DFT results

Within DFT (PBEsol), InBN2 (space group P3m1) (at 4 GPa) (remark: without LO-TO splitting) is found to have a highest Γ-point phonon frequency of 1153 cm⁻¹.

Within DFT (PBEsol), HfZrTi2O8 (space group Pmm2) (+1.2% uniaxial strain along [001]) (remark: without LO-TO splitting) is found to have a highest Γ-point phonon frequency of 687 cm⁻¹.

Within DFT (PBEsol), InAlSb2 (space group P3m1) (remark: without LO-TO splitting) is found to have a highest Γ-point phonon frequency of 305 cm⁻¹.

Al1 O4 Ta1 (space group Cmmm) was studied in DFT (PBEsol) (remark: without LO-TO splitting), where its highest Γ-point phonon frequency equals 841 cm⁻¹.

Within PET-OMAD-S (machine-learned potential), Nb1 Ta1 W2 (space group F-43m) (at 6 GPa) (remark: without LO-TO splitting) is found to have a highest Γ-point phonon frequency of 238 cm⁻¹.

Within DFT-LDA, Al1 Pb1 Te1 (space group R-3m) (remark: without LO-TO splitting) is found to have a highest Γ-point phonon frequency of 344 cm⁻¹.

CdHgS2 (space group P-4m2) (on the lattice of CdHgSe2) was studied in DFT (PBEsol) (remark: without LO-TO splitting), where its highest Γ-point phonon frequency equals 230 cm⁻¹.

Within PBE+D3(BJ), Ga7 In1 Se5 Te3 (space group P3m1) (remark: without LO-TO splitting) is found to have a highest Γ-point phonon frequency of 298 cm⁻¹.

Al2 As3 Ga1 (space group P3m1) (+0.5% biaxial strain in the (0001) plane) was studied in DFT (PBEsol) (remark: without LO-TO splitting), where its highest Γ-point phonon frequency equals 367 cm⁻¹.

Within PET-OMAD-S (machine-learned potential), Ge2 Pd2 Pt1 Ti1 (space group P2/m) (remark: without LO-TO splitting) is found to have a highest Γ-point phonon frequency of 250 cm⁻¹.

beta-LiAl was studied in revPBE (remark: without LO-TO splitting), where its highest Γ-point phonon frequency equals 382 cm⁻¹.

Within optB88-vdW, a 2D sheet of Al1 S1 (remark: without LO-TO splitting) is found to have a highest Γ-point phonon frequency of 494 cm⁻¹.

In2 Pt8 Sb1 (space group P4/mmm) was studied in PET-OMAD-S (machine-learned potential) (remark: without LO-TO splitting), where its highest Γ-point phonon frequency equals 204 cm⁻¹.

O6 Pb1 Sr2 Ti1 (space group I4/m) was studied in MACE-MPA-0+D3(BJ) (machine-learned potential) (remark: without LO-TO splitting), where its highest Γ-point phonon frequency equals 724 cm⁻¹.

When In1 O3 Y1 (P63cm) is measured, the highest zone-centre phonon is 611 cm⁻¹ (powder, 295 K, Raman). In1 O3 Y1 (space group R32) was studied in DFT-LDA (remark: without LO-TO splitting), where its highest Γ-point phonon frequency equals 593 cm⁻¹.

When unstrained SiC (3-layer polytype, F-43m) is measured, the highest zone-centre phonon is 795 cm⁻¹ (Raman). 2H-SiC (space group P63mc) (+2.4% biaxial strain in the (10-10) plane) was studied in GFN1-xTB (tight binding) (remark: without LO-TO splitting), where its highest Γ-point phonon frequency equals 670 cm⁻¹.

Cs1 Hg1 Mo1 S4 (space group F-43m) was studied in PET-OMat-S (machine-learned potential) (remark: without LO-TO splitting), where its highest Γ-point phonon frequency equals 442 cm⁻¹.

Ag2 I3 (space group R-3c) was studied in PET-OMAD-S (machine-learned potential) (remark: without LO-TO splitting), where its highest Γ-point phonon frequency equals 132 cm⁻¹.

Experimentally, Si0.5Ge0.5 (diamond-type random alloy, Fd-3m) has a highest zone-centre phonon of 490 cm⁻¹ (film, 300 K, Raman scattering). 2H-SiGe (+1.2% uniaxial strain along [11-20]) was studied in GFN1-xTB (tight binding) (remark: without LO-TO splitting), where its highest Γ-point phonon frequency equals 331 cm⁻¹.

In4 S2 Se1 Te1 (space group P3m1) was studied in PBE+D3(BJ) (remark: without LO-TO splitting), where its highest Γ-point phonon frequency equals 258 cm⁻¹.

Li1 P1 Se2 (space group Cm) was studied in DFT (PBE) (remark: without LO-TO splitting), where its highest Γ-point phonon frequency equals 395 cm⁻¹.

Hf1 S1 Se1 (space group P3m1) was studied in PET-OMAD-S+D3(BJ) (machine-learned potential) (remark: without LO-TO splitting), where its highest Γ-point phonon frequency equals 308 cm⁻¹.

In the lab, ScN (Fm-3m) shows a highest zone-centre phonon of 340.7 cm⁻¹ (film, spectroscopic ellipsometry). Within DFT (PBE), zinc-blende ScN (remark: without LO-TO splitting) is found to have a highest Γ-point phonon frequency of 483 cm⁻¹.

Experimentally, CdS (F-43m) has a highest zone-centre phonon of 246 cm⁻¹ (film, 4.1 nm, 100 K, in situ resonant Raman). Within DFT (PBE), wurtzite CdS (space group P63mc) (at 3 GPa) (remark: without LO-TO splitting) is found to have a highest Γ-point phonon frequency of 302 cm⁻¹.